Computed values

## L12 ScAl₃
WC results
density of electronic states g(E) within roughly 0.2 eV on either side of the Fermi level: 0.327 states/eV per atom
mean carrier speed at the Fermi energy: 7.169 10⁵ m/s

## CaZn2As2 (P-3m1)
r²SCAN results
average volume per atom: 20.8 Å3/atom
experiment: volume = 21.03 Å³/atom (diffraction)

## hcp Zn (P63/mmc), -1.2% biaxial strain in the (0001) plane
r²SCAN results
remark: doubtful: the average over energy may be far from the value at the Fermi level itself, and can even change the other way
density of electronic states g(E) within roughly 0.2 eV on either side of the Fermi level: 0.196 states/eV per atom

## La2S3 (P-3m1)
PET-OMAD-S (machine-learned potential) results
Voigt–Reuss–Hill shear modulus: 16.57 GPa
isotropic Young's modulus in the Voigt–Reuss–Hill (VRH) scheme: 45.21 GPa
elastic stiffness constant C11: 84.83 GPa
elastic stiffness constant C12: 56.58 GPa
elastic stiffness constant C13: 42.74 GPa
elastic stiffness constant C33: 60.81 GPa

## hafnium zirconium nitride (HfZr₂N₃) (I4/mmm)
LDA results
average volume per atom: 11.5 Å3/atom

## NaCl-type ScSb, at a pressure of 1.5 GPa
r²SCAN results
density of electronic states g(E) within roughly 0.2 eV on either side of the Fermi level: 0.146 states/eV per atom
intraband plasma frequency ω_p (isotropic average): 2.742 eV
direction-averaged resistivity scaling figure of merit (ρ_0λ): 46.83 10⁻¹⁶ Ω m²

## barium selenide (BaSe₃) (P-42₁m)
PET-OMAD-S (machine-learned potential) results
remark: without LO-TO splitting
top zone-centre optical mode: 244 cm⁻¹

## Na₂HF (P4/mmm)
GGA-PBEsol results
average volume per atom: 12.9 Å3/atom